Calculated properties

crystal & space group & case & functional & remark & result & experimental value \\
\hline
Si4GeC3 & Cm & -0.75% uniaxial strain along [010] & PBE & - & mean atomic volume 13 Å^3/atom & - \\
anatase HfO2 & I41/amd & +1% biaxial strain in the (001) plane & PBEsol & - & lowest ω_opt(Γ) (< 0 if imaginary) 115.6 cm⁻¹ & - \\
D03 Cu3Al & Fm-3m & on the lattice of Ni3Al & PBE & - & D(E) averaged from about 0.2 eV below to about 0.2 eV above EF 0.257 states/eV per atom; mean Fermi speed 11.92 10⁵ m/s & - \\
Cs2PbZnBr6 & Pmm2 & - & PBE & - & formation energy from the elements -1.6 eV per atom & - \\
TiSnS2Se2 & P3m1 & on the lattice of HfSnS2Se2 & optB88-vdW & doubtful & me* 0.69 m0 & - \\
cadmium metastannate & R32 & +1.6% biaxial strain in the (11-20) plane & PBEsol & - & lattice constant a 5.625 Å; length of lattice vector c 14.65 Å; mass per unit volume 7.045 g/cm³; mean NN distance 2.117 Å; shortest bond length from Sn to its first coordination sphere 2.067 Å; longest Sn–neighbour distance in the first coordination sphere 2.144 Å & unstrained CdSnO3 (perovskite type, Pnma): density 7.615 g/cm³ (X-ray cell volume) \\
Ni2AuAg & C2/m & spins ferromagnetic & PBEsol & - & mean atomic volume 14 Å^3/atom & - \\
Mn2Ni2N & Cmmm & - & PBE & - & D(E) averaged from about 0.2 eV below to about 0.2 eV above EF 0.732 states/eV per atom; spin polarisation of the electronic states near the Fermi level -25.58 %; maximum spin magnetic moment on a single atom 2.772 μB & - \\
wurtzite gallium nitride & P6_3mc & +1.2% biaxial strain in the (11-20) plane & PBEsol & - & mean atomic volume 12 Å^3/atom & unstrained GaN (P63mc): volume 11.52 Å³/atom (diffraction) \\
YScGaN3 & P3m1 & -1% biaxial strain in the (0001) plane & PBE & - & mean atomic volume 12 Å^3/atom & - \\
fcc nickel & - & -1.5% biaxial strain in the (111) plane & PBEsol & - & lattice constant a 3.437 Å; mass per unit volume 9.604 g/cm³; mean NN distance 2.411 Å; shortest bond length from Ni to its first coordination sphere 2.411 Å; longest Ni–neighbour distance in the first coordination sphere 2.450 Å; strain perpendicular to the (111) plane 0.893 % & unstrained Ni (Fm-3m): density 8.9 g/cm³ (fibre); unstrained Ni (cubic, Fm-3m): a = 3.52 Å (300 K) \\
Ga3AlN4 & Pm & -1.2% uniaxial strain along [010] & PBEsol & - & mean atomic volume 11 Å^3/atom & - \\
K2CuNbO4 & P-6m2 & - & MACE-MPA-0 (machine-learned potential) & - & mean atomic volume 16 Å^3/atom & - \\
Sr2TiSnO6 & Amm2 & - & PBEsol & - & formation energy from the elements -2.8 eV per atom & - \\
scandium aluminate & I4/mcm & at 16 GPa & PBEsol & - & lattice constant a 4.964 Å; length of lattice vector c 7.086 Å; mass per unit volume 4.563 g/cm³; mean NN distance 1.873 Å & ScAlO3 (perovskite, Pnma) at ambient pressure: density 4.28 g/cm³ \\
Ga2NP & P3m1 & on the lattice of Al2NP & PBE & - & mean NN distance 2.057 Å; Ga-site bond distance averaged over the first neighbor shell 2.049 Å & - \\
YLuSi2O7 & C2/m & - & r²SCAN & - & mean atomic volume 13 Å^3/atom & - \\
InAlPAs & P3m1 & -1.6% biaxial strain in the (0001) plane & PBE & - & strain perpendicular to the (0001) plane 0.784 % & - \\
Au2Cu & P-3m1 & -0.75% biaxial strain in the (0001) plane & PBE+D3(BJ) & - & mean atomic volume 15 Å^3/atom & - \\
TaGe & P63/mmc & - & LDA & - & mass per unit volume 10.00 g/cm³; mean NN distance 2.512 Å; lattice constant a 4.398 Å; length of lattice vector c 5.024 Å; mean bond length between the Ta site and its 4 nearest neighbours 2.526 Å & - \\
HgH2 & P42/mnm & - & PBE+D4 & - & elastic stiffness constant C11 10.28 GPa; elastic stiffness constant C12 12.83 GPa; elastic stiffness constant C13 8.09 GPa; elastic stiffness constant C33 13.09 GPa; elastic stiffness constant C44 6.09 GPa & - \\
LiNbO3-type magnesium metasilicate & - & - & PBEsol & - & formation energy from the elements -2.7 eV per atom & MgSiO3 (I): formation enthalpy -1548.9 kJ/mol (298.15 K, HF solution calorimetry) \\
h-BN & P63/mmc & +3% biaxial strain in the (0001) plane & LDA & - & calculated band gap Eg 3.2 eV & unstrained BN (hexagonal, P63/mmc): band gap 5.9 eV \\
Mo3CrN4 & P2/m & - & PBEsol & doubtful & formation energy from the elements -0.6 eV per atom & - \\
EuSnO2S & P4/mmm & - & PBEsol & doubtful & D(E) averaged from about 0.2 eV below to about 0.2 eV above EF 0.574 states/eV per atom; spin polarisation of the electronic states near the Fermi level 93.04 % & - \\
Eu4Ag3InAs4 & P-6m2 & - & LDA & - & magnetization M 2.3 μB/atom & - \\
MoSeTe & P-6m2 & - & PET-MAD-S 1.6+D3(BJ) (machine-learned potential) & - & bulk modulus B 38 GPa & - \\
t-lanthanum niobate & - & - & PBE & - & mean atomic volume 14 Å^3/atom & LaNbO4 (C2/c): volume 13.85 Å³/atom (diffraction) \\
Mo2STe3 & Imm2 & +0.5% biaxial strain in the (010) plane & optB88-vdW & - & energy relative to the unstrained structure 0.635 meV/atom; mean in-plane normal stress in the tension-positive convention 0.795 GPa & - \\
Pb6ZnTe7 & R-3m & - & GFN1-xTB (tight binding) & - & Voigt–Reuss–Hill shear modulus 24.84 GPa; modulus of elasticity (Hill average) 67.74 GPa; elastic stiffness constant C11 111.6 GPa; elastic stiffness constant C12 59.75 GPa; elastic stiffness constant C13 74.44 GPa; elastic stiffness constant C33 106.6 GPa & - \\
CaAgAs & P-62m & - & r²SCAN & - & calculated band gap Eg 0.0 eV & - \\
Pb2BiTaO6 & Pmm2 & - & HSE06@PBE & - & calculated minimum direct band gap 2.599 eV & - \\